According to r2SCAN+rVV10, CdZn₇Se₈ [F4̄3m] has a bulk elastic modulus of 66 GPa.
At the r²SCAN level, LiV₆₄Si₃₁C₃₂ [P6̄m2] shows a ρ_calc of 5.25 g/cm³, a signed distance to the hull of all other phases (positive above) of 44 meV atom⁻¹, an E_coh of 5.97 eV atom⁻¹ and a density of states at the Fermi level of 0.48 per eV per atom.
At the r²SCAN level, Cr₅Te₄Se₄ [C2/m] shows a heat of formation of -0.60 eV atom⁻¹.
According to r²SCAN, CaLa₃Fe₄O₁₂ [Pm] has a ρ_calc of 6.16 g/cm³, a signed distance to the hull of all other phases (positive above) of 10 meV atom⁻¹, an E_coh of 5.98 eV atom⁻¹ and a density of states at the Fermi level of 0.12 per eV per atom.
According to r2SCAN+U, a (0001)-oriented surface of SrNi₄O₈ [R3̄m] has a surface energy per unit area of 0.82 J/m2.
According to r2SCAN+rVV10, pyrite-type CdSe₂ has a bulk elastic modulus of 61 GPa.
At the r²SCAN level, ScFe₁₀Si₂ [Immm] shows a modulus of rigidity of 87 GPa and a Young's modulus of 218 GPa.
According to r2SCAN+rVV10, a neutral Te vacancy in InSbTe3 [R3m] has a change in total cell magnetization due to one vacancy of 0.00 Bohr magnetons.
According to r²SCAN, a (103)-oriented surface of ScTi₂N₂ [Immm] (remark: on (103), next to Sc and Ti) has a final-state energy for H₂ dissociation onto adjacent sites (r2SCAN) of -1.82 eV.
According to r²SCAN, a (310)-oriented surface of Hf₂ZrN [C2/c] has a surface energy per unit area of 1.99 J/m2.
According to HSE06 with spin-orbit coupling where it matters, over all directions, Bi₄O₇ [P1̄] has a CBM effective mass of 1.13 mₑ.
At the the study of a defect (r2SCAN+rVV10, against HSE06's band edges) level, interstitial As in hafnium(IV) selenide (HfSe₂) [P3̄m1] shows a defect formation energy at mid-gap under the most favorable growth conditions of 1.67 eV and an interstitial formation energy at mid-gap (elemental reference) of 1.67 eV.
Measurements on IrGe (Pnma) find a volume of 15.37 Å³/atom (diffraction). According to r²SCAN, IrGe [Pnma] has an atomic volume of 15.7 Å³ per atom.
According to G0W0 with the Bethe-Salpeter equation (from r2SCAN), RbNdS₂ [R3̄m] (remark: estimated for the indirect exciton, with the direct one at 4.08 eV; 4f levels left out) has a calculated optical band gap (G0W0-BSE) of 3.57 eV.
According to r²SCAN, Au₂Al₂Sn [P3̄m1] has a ρ_calc of 9.21 g/cm³, a signed distance to the hull of all other phases (positive above) of 117 meV atom⁻¹, an E_coh of 3.66 eV atom⁻¹ and a density of states at the Fermi level of 0.38 per eV per atom.
According to r²SCAN, MgZrBi [P4/nmm] has an atomic volume of 23.9 Å³ per atom.
As measured, Ni2Si (P63/mmc) has a density of 7.91 g/cm³ (θ, hexagonal, high-temperature). According to r²SCAN, theta-dinickel silicide has a ρ_calc of 7.57 g/cm³, a signed distance to the hull of all other phases (positive above) of 50 meV atom⁻¹, an E_coh of 5.12 eV atom⁻¹ and a density of states at the Fermi level of 0.56 per eV per atom.
At the r²SCAN level, Ca₂Co₂Br [P6₃/mmc] shows a calculated E_g of 0.00 eV.
According to HSE06 with spin-orbit coupling where it matters, over all directions, CaThN₂ [R3̄m] has a CBM effective mass of 0.45 mₑ.
At the r2SCAN+U level, a neutral vacant O site in MgFeGaO₄ [Imma] shows a change in total cell magnetization due to one vacancy of 2 Bohr magnetons.
At the r²SCAN level, TiPdSi [Pnma] shows a ρ_calc of 6.87 g/cm³, a signed distance to the hull of all other phases (positive above) of -92 meV atom⁻¹, an E_coh of 5.35 eV atom⁻¹ and a density of states at the Fermi level of 0.13 per eV per atom.
According to r²SCAN, Sc₃P₂Se [P3̄m1] has a magnetic moment per atom of 0.00 μ_B/atom.
According to PET-MAD, a (001)-oriented surface of Ta₅Pd₂ [I4/mmm] has a MLIP molecular adsorption energy of CH₄ (MLIP-relaxed structures) of -0.63 eV.
According to r²SCAN, dilute-limit Li incorporation in Ti₈CN₂ [C2/m] has an enthalpy of solution of Li of 1.98 eV, a Li solution enthalpy at saturation of 1.98 eV and a Li impurity relaxation volume Ω_rel of -2.0 Å3.